DFT results

## wolframite-type MgWO4
revPBE results
theoretical lowest direct band-gap energy E_dir: 3.249 eV
experiment: optical gap = 4.17 eV (at an unstated temperature, by ultraviolet–visible spectroscopy, on a sample made by solid-state reaction)

## anatase (TiO2)
HSEsol results
theoretical lowest direct band-gap energy E_dir: 3.953 eV
experiment: smallest direct gap = 3.5 eV (anatase)

## K2AgBi (space group Cmcm)
HSE06@PBE results
theoretical lowest direct band-gap energy E_dir: 1.469 eV

## CuCl (space group P4/nmm)
PBE results
theoretical lowest direct band-gap energy E_dir: 1.083 eV
experiment: CuCl (F-43m): band gap = 3.4 eV (direct)